DFT results

K2SiF6 (Fm-3m), +1% (111) biaxial strain, out-of-plane dimension fixed / LDA / lowest optical phonon frequency at Γ (imaginary shown as negative): 69.27 cm-1 / mean clamped-ion dielectric constant: 2.004 / directionally averaged long-wavelength refractive index: 1.416 / refractive index difference ne − no: 0.000 [lab value: unstrained K2SiF6 (I1_1 type, Fm-3m): refractive index 1.3391 (at 589 nm)]
Sr2HfZrO6 (P4/mcc), ε_biax = +1.5% in the (001) plane / SevenNet-l3i5 (machine-learned potential) / strain energy per atom: 5.441 meV per atom / avg. in-plane stress (+ = tension): 4.026 GPa
InScO3 (R3c) / MACE-MPA-0 (machine-learned potential) / elastic stiffness c44: 70.87 GPa
MgGa2GeN4 (I-4) / PBE0@PBE / theoretical lowest direct bandgap: 3.910 eV
Y6ScGaN8 (R-3m) / PET-OMAD-S (machine-learned potential) / formation energy: -1.65 eV atom⁻¹
CdMg3Te4 (Amm2) / HSE06@PBE / theoretical lowest direct bandgap: 2.558 eV [lab value: CdMg3Te4 (alloy, F-43m): band gap 2.8 eV (film)]
ScLuAl2O6 (P2_1/c), P = 12 GPa / LDA / theoretical lowest direct bandgap: 2.913 eV
HfMo2N3 (C2/m), -0.8% [010] uniaxial strain / GGA-PBE / atomic volume: 10.6 Å³ per atom
Ti2S3Se, 2D form, uniaxial strain of -2% parallel to the shortest primitive vector / MACE-MPA-0 (machine-learned potential) / strain energy per atom: 2.716 meV per atom / uniaxial stress (tension positive): -1.284 N/m
CdI2, 2D form / HSE / conduction band minimum below the vacuum level: 3.61 eV
B1 HfC, ε_biax = -3% in the (001) plane / GGA-PBE / average DOS within approximately ±0.2 eV of the Fermi level: 0.141 states/eV per atom / strain energy per atom: 46.04 meV per atom / avg. in-plane stress (+ = tension): -20.48 GPa
NiAs-type TiAs / r²SCAN / lowest optical phonon frequency at Γ (imaginary shown as negative): 190.6 cm-1
CdZn2Te3 (P3m1), +2% strain along the [1-100] axis, no transverse cell relaxation / PET-MAD-S 1.6 (machine-learned potential) / strain energy per atom: 2.723 meV per atom / tension-positive uniaxial stress: 1.388 GPa
SrTiO3 (R3m), at the lattice parameters of BaTiO3 / GGA-PBE / average nearest-neighbor distance: 2.029 Å / mean bond length between the Sr site and its 12 nearest neighbours: 2.892 Å
PbSi3C3Sn (P3m1), +3% [11-20] uniaxial strain / LDA (remark: doubtful: the cells may differ in a second way, such as a distortion that only some of them made, so their differences needn't come from the stated change) / average DOS within approximately ±0.4 eV of the Fermi level: 0.208 states/eV per atom
Sc2Ge2Se5 (P-3m1) / vdW-DF-cx / electron effective mass: 0.26 m₀
Fe2Pt3 (R-3m), ferromagnetic (11-20) planes stacked antiferromagnetically / r2SCAN+rVV10 / magnetic moment per atom: 0.00 μB per atom
SrSO3 (P2_1/m) / HSE06@PBE / theoretical lowest direct bandgap: 5.935 eV
ZrSn3S8 (R-3m) / r²SCAN / hole effective mass mh* harmonically averaged over directions: 0.946 m₀
A15 Nb3Ir / r²SCAN (remark: doubtful: the k-mesh, or the interpolation on it, may be too coarse) / average DOS within approximately ±0.2 eV of the Fermi level: 0.569 states/eV per atom
InGa2AlSb4 (Pm) / r²SCAN / hole effective mass mh* harmonically averaged over directions: 0.099 m₀
Zr2SnPtS8, 2D form / GGA-PBE / unit cell dimension a: 7.287 Å / length of lattice vector b: 12.56 Å / average nearest-neighbor distance: 2.481 Å / thickness t measured between outermost atomic centres: 2.992 Å
CsKMnH6 (F-43m) / PET-OMat-S+D3(BJ) (machine-learned potential) / Hill shear modulus: 5.07 GPa / aggregate Young's modulus Y (VRH): 13.64 GPa / elastic stiffness c11: 22.57 GPa / elastic stiffness c12: 10.73 GPa / elastic stiffness c44: 4.57 GPa
HfNbN2 (P-6m2), at the lattice parameters of TiNbN2 / GGA-PBEsol / average DOS within approximately ±0.2 eV of the Fermi level: 0.333 states/eV per atom / average vF: 3.915 10⁵ m/s
FeNiGe2 (Pmc2_1), ε_biax = -0.75% in the (001) plane / GGA-PBEsol / magnetic moment per atom: 0.30 μB per atom
B1 NaBr / SCAN / atomic volume: 25.7 Å³ per atom [lab value: volume 26.65 Å³/atom (305 K, diffraction)]
WMoS2Te2 (P-6m2), -3% [1-100] uniaxial strain / LDA / atomic volume: 19.8 Å³ per atom
rhombohedral BiFeO3 (R3c), ε_biax = -1.5% in the (0001) plane / HSE / theoretical band gap Eg: 3.35 eV
MgNi2O3 (P-3m1) / PET-OMat-S (machine-learned potential) / Hill shear modulus: 100.8 GPa / aggregate Young's modulus Y (VRH): 253.3 GPa / elastic stiffness c11: 309.0 GPa / elastic stiffness c12: 108.8 GPa / elastic stiffness c13: 106.2 GPa / elastic stiffness c33: 297.4 GPa
Hf4S7Se (R3m) / PET-MAD-S 1.6 (machine-learned potential) / formation energy: -1.79 eV atom⁻¹
CdZnTe2 (P3m1), +0.75% biaxial strain in the (0001) plane / PBE+D3(BJ) / atomic volume: 31.4 Å³ per atom
WTi2VS8 (Cmm2), +3.6% (001) biaxial strain, out-of-plane dimension fixed / PET-MAD-S 1.6 (machine-learned potential) / strain energy per atom: 31.92 meV per atom / avg. in-plane stress (+ = tension): 6.941 GPa